{"compound": "InTe2Zr", "space_group": "R-3m", "method": "r2SCAN+rVV10", "cell volume per atom [Å3/atom]": 29.0}
{"compound": "B5Mg2V", "space_group": "Cmcm", "system": "(151)-oriented surface", "method": "r²SCAN", "electron work function [eV]": 3.93}
{"compound": "Ce3GdMnRb7S12", "space_group": "C2", "system": "(110)-oriented surface", "method": "r2SCAN+rVV10", "remark": "may be polar", "surface energy [J/m²]": 0.52}
{"compound": "Na2SrV4O12", "space_group": "P4/nbm", "method": "HSE06", "cell volume per atom [Å3/atom]": 14.9, "lab value": "volume 14.77 Å³/atom (diffraction)"}